| Crystal | Space group | Case | observed | Functional | Remark | Result |
|---|---|---|---|---|---|---|
| TiCoNiSi₆ | P3m1 | P = 7.5 GPa | - | revPBE | - | density of states within about 0.2 eV of the Fermi level 0.247 states/eV per atom |
| MnFeNi₂ | Imm2 | +1% (001) biaxial strain | - | MEAM (force field) | - | volume 11.7 Å³ per atom |
| ScCu₂InO₄ | C2/m | +2% (010) biaxial strain | - | PBEsol+U | - | volume 13.6 Å³ per atom |
| LaAl₃C₃ | P6₃/mmc | - | - | BLYP | - | calculated band gap 0.00 eV |
| Sr2CuO3 | Immm | - | - | PBE | - | density of states within about 0.2 eV of the Fermi level 0.122 states/eV per atom |
| Pb₂Si₆C₇Ge | P3m1 | -2.4% (0001) biaxial strain | - | LDA | - | density of states within about 0.4 eV of the Fermi level 0.137 states/eV per atom; energy relative to the unstrained cell 19.51 meV/atom; mean in-plane stress, positive in tension -9.485 GPa |
| Li₂AgBi | F4̄3m | - | volume = 19.10 Å³/atom (diffraction) | r2SCAN+SOC | - | volume 19.6 Å³ per atom |
| BAl₇N₈ | Pm | - | - | PBE | - | lowest optical phonon at the zone centre (negative if imaginary) -283.3 cm⁻¹; mean electronic relative permittivity 4.675; long-wavelength refractive index (mean over directions) 2.162 |
| WCrO₆ | Cmm2 | sheared by +3.6% between the [010] and [001] axes | - | PBE | - | energy relative to the unstrained cell 2.503 meV/atom; shear stress 1.632 GPa |
| Co₂ZrSi₂ | I4/mmm | -3% (110) biaxial strain | - | PBE | - | volume 13.0 Å³ per atom |
| natrite (soda ash) | - | +2.4% (100) biaxial strain | - | MACE-MPA-0 (machine-learned potential) | - | energy relative to the unstrained cell 3.802 meV/atom; mean in-plane stress, positive in tension 2.006 GPa |
| GaAl2As3 | P3m1 | - | - | HSE06@PBE | - | calculated band gap 1.89 eV |
| Zr2HfN3 | P-3m1 | on the lattice of Zr2TiN3 | - | r2SCAN | - | density of states within about 0.2 eV of the Fermi level 0.280 states/eV per atom |
| TaNbN2 | Pmma | +0.5% uniaxial strain along [010] | - | PBE | - | density of states within about 0.2 eV of the Fermi level 0.186 states/eV per atom; energy relative to the unstrained cell 0.357 meV/atom; uniaxial stress, positive in tension 2.579 GPa |
| Ba₂TiSnO₆ | P4/mmm | - | - | PET-OMAD-S (machine-learned potential) | - | volume 13.3 Å³ per atom |
| cubic scandium trifluoride | - | - | - | HSE06 | - | calculated smallest direct gap 9.191 eV |
| VPdGa | Amm2 | - | - | PBE | - | largest spin moment on one atom 1.560 μB |
| As | Cmce | at 2 GPa | - | r2SCAN+rVV10 | - | density of states within about 0.4 eV of the Fermi level 0.105 states/eV per atom |
| B20 PtAl | - | P = 12 GPa | - | vdW-DF-C09 | doubtful | density of states within about 0.2 eV of the Fermi level 0.156 states/eV per atom |
| Cd3HgSTe3 | Imm2 | - | - | MACE-MPA-0 (machine-learned potential) | - | volume 33.9 Å³ per atom |
| Pt₂Pd₃Ge₂Sn₃ | P3m1 | P = 6 GPa | - | r2SCAN | - | volume 19.1 Å³ per atom |
| KSbN₂O₈ | R3̄ | -3% (0001) biaxial strain | - | PET-OMat-S (machine-learned potential) | - | energy relative to the unstrained cell 9.981 meV/atom; mean in-plane stress, positive in tension -4.594 GPa |
| rocksalt yttrium monoselenide | - | (001) plane strained biaxially by +2.4%, remaining dimensions unchanged | - | r2SCAN+SOC | - | density of states within about 0.2 eV of the Fermi level 0.518 states/eV per atom; mean Fermi velocity 8.063 10⁵ m/s; energy relative to the unstrained cell 17.41 meV/atom; mean in-plane stress, positive in tension 4.656 GPa |
| Ag2NiSn | Pm | +3.6% biaxial strain in the (001) plane | - | PBEsol | - | density of states within about 0.2 eV of the Fermi level 0.403 states/eV per atom; energy relative to the unstrained cell 19.34 meV/atom; mean in-plane stress, positive in tension 4.694 GPa |
| HfPt3Se8 | - | sheet, +2.4% biaxial strain in its plane | - | PBE | - | ionization energy 5.66 eV |
| zinc silicon nitride | P3m1 | +1.2% (0001) biaxial strain | - | GW (G0W0@PBE) | - | calculated smallest direct gap 1.595 eV |
| silicon carbide | P3m1 | +1.2% (101̄0) biaxial strain | unstrained SiC (4-layer polytype, P63mc): band gap = 3.27 eV (optical) | PBEsol+D3(BJ) | - | calculated band gap 1.46 eV |
| TaWCN | Pmm2 | +3% uniaxial strain along [001] | - | rev-vdW-DF2 | - | volume 10.8 Å³ per atom |
| NbMoSe4 | P-6m2 | - | - | PBE+D3(BJ) | - | density 6.850 g/cm³; mean distance to the nearest neighbour 2.561 Å; lattice constant a 3.349 Å; lattice constant c 12.59 Å; mean distance from the Nb site to its 6 nearest neighbours 2.580 Å |
| Ba₃GeTe₄ | Pm3̄m | - | - | MACE-MPA-0 (machine-learned potential) | - | bulk modulus 27 GPa |
| MgCdSe2 | R3m | - | - | vdW-DF-C09 | - | formation energy -0.89 eV per atom |
| HfTi₂TaO₈ | Pm | in the unit cell of HfTi₂VO₈ | - | r2SCAN | - | mean distance to the nearest neighbour 1.943 Å; mean distance from the Ta site to its 6 nearest neighbours 1.982 Å |